Simulation summary

1. hexagonal Co3Si (space group P6_3/mmc, hexagonal): DFT (LDA) DOS near E_F (about ±0.2 eV) 1.085 states/eV per atom
2. tetragonal Cd2GeSiBi4 (space group I-4, tetragonal): WC average volume per atom 33.7 A^3/atom
3. tetragonal copper monoxide (CuO) (space group P4_2/mmc, tetragonal): BLYP formation energy from the elements -0.67 eV per atom [expt.: CuO (tenorite, C2/c): formation enthalpy = -157.3 kJ/mol, or -0.8152 eV/atom (298 K)]
4. triclinic Cs3RbTlBr5 (space group P1, triclinic): DFT (PBEsol) average volume per atom 43.0 A^3/atom
5. orthorhombic AgCuO2 (space group Pmmm, orthorhombic): DFT (PBEsol) average volume per atom 12.5 A^3/atom [expt.: AgCuO2 (R-3m): volume = 12.39 Å³/atom (diffraction)]
6. trigonal Ca2Au2AsP (space group P3m1, trigonal): SG4 wavenumber of the lowest-lying optical phonon at the Brillouin zone centre (negative if imaginary) 24.58 cm⁻¹
7. Cs3KAu2P2 (space group Pm): DFT (PBEsol) formation energy from the elements -0.46 eV per atom
8. orthorhombic Ga4AlP5 (space group Imm2, orthorhombic): DFT (PBEsol) (remark: without LO-TO splitting) top zone-centre optical mode 438 cm⁻¹